Computed values

1. Zr2CrTi2Mn (Cmcm, No. 63): DFT (PBEsol) K_0 146 GPa
2. LaKF4 (P4/mmm): DFT (PBEsol) formation energy per atom -3.7 eV/atom
3. CoSn8 (P-62m): SG4 cell volume per atom 24 Å3/atom
4. Pu (Fddd), +3.6% biaxial strain in the (010) plane, other dimensions held: MACE-MPA-0 (machine-learned potential) (remark: without LO-TO splitting) highest phonon wavenumber at q = 0 (without LO–TO splitting) 126 cm^-1
5. NbFe2Ni5 (I4/mmm, No. 139): PET-OMat-S (machine-learned potential) K_0 174 GPa
6. LaYbH2O4 (Pm, No. 6), biaxially strained by -2.4% in the (100) plane, cell otherwise fixed: r2SCAN meta-GGA onset of the high-absorption region (α ≥ 10/μm) 5.511 eV, reflectivity at 589 nm 10.42 %, n(589 nm) 1.954, Im(ñ) at 589 nm 0.000, n(193 nm) 2.545, Im(ñ) at 193 nm 0.507
7. ordered Y3Sc0.5Al0.5N4 (P2/m, No. 10): HSE06 hybrid DFT computed VBM–CBM gap 1.2 eV
8. TaGe2 (Pnma), +0.5% uniaxial strain along [100]: PET-OMAD-S (machine-learned potential) cell volume per atom 17 Å3/atom; vs experiment: unstrained TaGe2 (P6222): volume 15.79 Å³/atom (diffraction)
9. Sb2SO6 (Ccce, No. 68), in the Sb2SeO6 lattice: DFT (PBEsol) median ħω of optical transitions 5.609 eV
10. Na2AgTlF6 (R3, No. 146), 7.5 GPa: DFT (PBEsol) cell volume per atom 13 Å3/atom
11. V7Si (I4/mmm): MACE-MPA-0 (machine-learned potential) formation energy per atom -0.2 eV/atom
12. WTaTe4 (Cmm2, No. 35): rev-vdW-DF2 formation energy per atom -0.2 eV/atom
13. ordered Cd0.5Hg0.5Se0.5Te0.5 (Pmm2, No. 25), under biaxial strain of +2% in the (010) plane: r2SCAN meta-GGA unit-cell parameter a 4.605 Å, cell parameter along the b axis 4.437 Å, c-axis length 6.457 Å, density ρ 6.540 g/cm³, average nearest-neighbour interatomic distance 2.740 Å, shortest Hg–neighbor distance in the first coordination shell 2.746 Å
14. BaSrMnZn2As2O2 (I4mm): MACE-MPA-0 (machine-learned potential) G_Hill 35.19 GPa, E_VRH 89.71 GPa, C11 116.5 GPa, C12 51.23 GPa, C13 37.67 GPa, C33 112.0 GPa
15. ZnS (zinc sulfide) (P63mc, No. 186): HSE06 hybrid DFT computed lowest direct bandgap 3.407 eV; vs experiment: ZnS (β, F-43m): band gap 3.54 eV (300 K)
16. NiAgCu6 (Pmm2, No. 25): r2SCAN meta-GGA DOS within ~0.4 eV of E_F 0.442 states/eV per atom
17. Nb2Ti3S2Se8 (P3m1): DFT-LDA DOS within ~0.4 eV of E_F 0.444 states/eV per atom
18. CO2 (Pa-3), at 1 GPa: HSE06+D3 (remark: without LO-TO splitting) highest phonon wavenumber at q = 0 (without LO–TO splitting) 2461 cm^-1; vs experiment: CO2 (alpha-CO2 (cubic), Pa-3): highest zone-centre phonon 2344 cm⁻¹ (film, 65 K, infrared transmission spectroscopy)
19. MnTcF6 (Fm-3m, No. 225), spin-polarized, FM: DFT (PBEsol) unit-cell parameter a 7.994 Å, density ρ 3.469 g/cm³, average nearest-neighbour interatomic distance 1.951 Å
20. KB2SbO6 (R-3, No. 148): r2SCAN meta-GGA K_0 66 GPa
21. Sr3Au2Sn3Pb (P1, No. 1), ordered, space group Cm, 33% unlike pairs: PET-OMAD-S (machine-learned potential) cell volume per atom 28 Å3/atom
22. A15 triniobium aluminide, 3 GPa: DFT (PBEsol) DOS within ~0.2 eV of E_F 1.485 states/eV per atom
23. C3H6N8O6 (P-1), at 1 GPa: PBEsol+D3(BJ) (remark: doubtful) hole conductivity effective mass (directional harmonic mean) 4.659 m_e
24. C2H3AuClN (P21/m, No. 11), 0.5 GPa: HSE06+D3 cell volume per atom 14 Å3/atom
25. CdGeAs2 (P-4m2): DFT (PBEsol) cell volume per atom 25 Å3/atom
26. MnCoO4 (P21, No. 4): rVV10 (remark: doubtful) DOS within ~0.4 eV of E_F 0.503 states/eV per atom, near-E_F spin polarization 72.96 %, maximum local spin moment 2.495 Bohr magnetons
27. Sc2AlGaN4 (Pm), at 10 GPa: r2SCAN meta-GGA hole conductivity effective mass (directional harmonic mean) 0.463 m_e
28. orthorhombic nickel germanide: PET-OMAD-S (machine-learned potential) cell volume per atom 13 Å3/atom; vs experiment: volume 13.40 Å³/atom (diffraction)
29. C2H6Mg (P21/c, No. 14): r2SCAN+D3(BJ) electron effective mass 0.44 m_e
30. C4H10F4GeS2 (P21/c), at 6 GPa: r2SCAN+rVV10 electron effective mass 1.53 m_e
31. N (nitrogen) (P42/mnm, No. 136): r2SCAN+D3(BJ) total energy with respect to the P63/mmc structure -7.90 meV atom⁻¹
32. Hf3TaSn2 (P-3m1): HSE06 hybrid DFT DOS within ~0.2 eV of E_F 0.335 states/eV per atom